Calculated properties

[PBEsol] Zr2CuAs4 (P-4m2, #115), under biaxial strain of +1.5% in the (001) plane (remark: without LO-TO splitting): highest-frequency Γ mode without LO–TO splitting = 248 cm^-1
[r²SCAN] InVO4 (indium orthovanadate) (I41/a, #88), in the ScVO4 lattice: static relative permittivity = 18.7
[HISS] Ga2SeTe2 (Imm2, #44): calculated minimum direct band gap = 2.312 eV; vs experiment: Ga2SeTe2 (defect zincblende with ordered vacancy planes, F-43m): band gap = 1.22 eV (optical transmission and reflectance)
[PBEsol] SrCuF4 (I4/mcm, #140): net spin moment = 0.17 μ_B/atom
[PET-OMat-S (machine-learned potential)] SrZn3Ga (I4mm, #107): second-order elastic constant C44 = 26.09 GPa, isotropic Poisson ratio (VRH) = 0.315, polycrystalline P-wave velocity = 3.562 km/s, aggregate shear-wave velocity VS = 1.851 km/s, Debye temperature from elastic wave velocities = 223.9 K
[LDA] NbMoN (P4/nmm, #129), under biaxial strain of +1% in the (001) plane: DOS near EF (about ±0.2 eV) = 0.324 states/eV per atom, total energy per atom referenced to zero strain = 5.157 meV atom⁻¹, direction-averaged in-plane stress σip (positive for tension) = 6.696 GPa
[r²SCAN] Na2In4I3Cl3 (C2, #5): hole conductivity effective mass (directional harmonic mean) = 0.617 m_0, frequency of the highest optical mode at Γ in the computed cell = 217.5 cm^-1
[HSE06] NbP2 (niobium diphosphide) (Immm, #71): DOS near EF (about ±0.2 eV) = 0.079 states/eV per atom
[PET-OMat-S (machine-learned potential)] YHf2Rh3 (P4/mmm, #123) (remark: without LO-TO splitting): highest-frequency Γ mode without LO–TO splitting = 171 cm^-1
[DD-PBE0] SrO3 (Aea2, #41), pressure: 10 GPa: calculated minimum direct band gap = 6.433 eV
[BEEF-vdW] NbZn2Ga (P4/mmm, #123), uniaxial [100] strain of -1.5%: mean atomic volume = 15.4 Å3/atom
[r²SCAN] YInSTe (R3m, #160) (remark: doubtful): effective mass of electrons = 0.96 m_0
[r2SCAN+rVV10+SOC] Hg2CdSeTe2 (Imm2, #44), pressure: 3 GPa: mean atomic volume = 30.6 Å3/atom
[PBEsol] Au3AgNi2 (P4/mmm, #123): second-order elastic constant C13 = 168.9 GPa, second-order elastic constant C33 = 182.6 GPa, second-order elastic constant C44 = 76.19 GPa, highest spin moment of any atom = 0.059 Bohr magnetons, isotropic Poisson ratio (VRH) = 0.408, polycrystalline P-wave velocity = 3.784 km/s
[HISS+SOC] WPt2Cu (Pmmm, #47): calculated Eg = 0.00 eV
[MACE-MPA-0 (machine-learned potential)] RuNi4Al5 (P4/mmm): bulk modulus = 173 GPa
[r2SCAN+SOC] MgInCu4 (F-43m, #216): mean atomic volume = 14.2 Å3/atom
[PBEsol] Sc3Ti3In2 (Amm2): DOS near EF (about ±0.2 eV) = 1.486 states/eV per atom, spin polarisation near the Fermi level = -19.76 %, highest spin moment of any atom = 0.417 Bohr magnetons
[r2SCAN+SOC] K2MgGeCl6 (R-3, #148): hole conductivity effective mass (directional harmonic mean) = 2.333 m_0
[HSE06] Cd5HgSe4Te2 (P3m1, #156): heat of formation = -0.62 eV atom⁻¹
[SevenNet-0 (machine-learned potential)] chalcopyrite MgSiP2 (I-42d), -1% uniaxial strain along [110]: mean atomic volume = 21.2 Å3/atom; vs experiment: unstrained MgSiP2 (I-42d): volume = 20.65 Å³/atom (diffraction)
[PBEsol] MgCd3F8 (Immm): mean atomic volume = 14.1 Å3/atom
[PBEsol] Li4RaSb2 (R-3m, #166), under biaxial strain of +1% in the (0001) plane (remark: without LO-TO splitting): highest-frequency Γ mode without LO–TO splitting = 351 cm^-1
[PBEsol] AgCr2BiBr8 (I422, #97) (remark: not the ground state): effective mass of electrons = 0.83 m_0
[r2SCAN+D3(BJ)] CaCdSi (P4/nmm, #129): heat of formation = -0.38 eV atom⁻¹
[r2SCAN+D3(BJ)] Ga3TeSe2 (Cm, #8), under biaxial strain of +0.5% in the (001) plane: frequency of the lowest Γ-point optical mode (negative values denote imaginary frequencies) = 50.52 cm^-1
[PBEsol+D3(BJ)] F (I4/m), at 2 GPa: calculated minimum direct band gap = 2.380 eV
[HSE06] In5AlSb3As3 (P3m1, #156): calculated Eg = 0.00 eV
[r²SCAN] V2GaC (R-3m): resistivity ρ at 300 K = 24.8 micro-ohm cm
[PBEsol] Hf3LiAl2 (P4/mmm): bulk modulus = 71 GPa
[LDA] Ir10CoNi (I4/mmm) (remark: doubtful: it includes the strain energy of another functional's geometry): Ir5Ni–Ir5Co mixing energy (P4/mmm endmembers as reference) = 9.422 meV atom⁻¹
[HSE06] MgIr2Ga (Fm-3m, #225): heat of formation = -0.61 eV atom⁻¹